First-principles data

| formula | space group | case | functional | calculated energy gap [eV] | measured |
|---|---|---|---|---|---|
| In4TeSeS2 | Cm, #8 | 2D slab, 1 monolayer | PBE0@PBE | 2.8 | - |
| LiOH | P4/nmm, #129 | 2D slab, 3 ML | r2SCAN+D3(BJ) | 4.6 | - |
| In3PAs2 | Imm2, #44 | (010) surface plane, film thickness 19.2 Å | TPSS | 0.7 | bulk In3PAs2 (alloy, F-43m): band gap = 0.7 eV (0 K, transmission edge and photoluminescence) |
| Sn2SSe | Pmc21 | sheet, 2 layers | HSE06@PBE | 1.2 | - |
| pyrite-type OsS2 | Pa-3 | (001) surface, 11.3 Å film | HSE06 | 1.2 | bulk OsS2 (Pa-3): optical gap = 2.0 eV (300 K, direct) |
| cubic perovskite CsCdCl3 | - | - | TPSS | 2.0 | CsCdCl3 (P63/mmc): optical gap = 4.75 eV (optical absorption) |
| wurtzite GaAs | P6_3mc, #186 | - | HSE06@PBE | 1.4 | GaAs (F-43m): band gap = 1.42 eV (300 K, bulk) |
| HfZrSn2Se8 | C2, #5 | - | HSE06 | 1.7 | - |
| Hf2SnSiO8 | I-4m2, #119 | - | r2SCAN | 4.2 | - |
| AlIn2Ga3Sb6 | P31m, #157 | - | SCAN | 0.0 | - |
| D019 MgCd3 | P63/mmc | (0001) surface, 5.1 Å film | PBE | 0.0 | bulk MgCd3 (DO_19, P63/mmc): band gap = 0 eV (a metal, no gap) |
| Al2NP | R3m, #160 | (11-20) surface plane, film thickness 6.9 Å | PBE | 1.4 | - |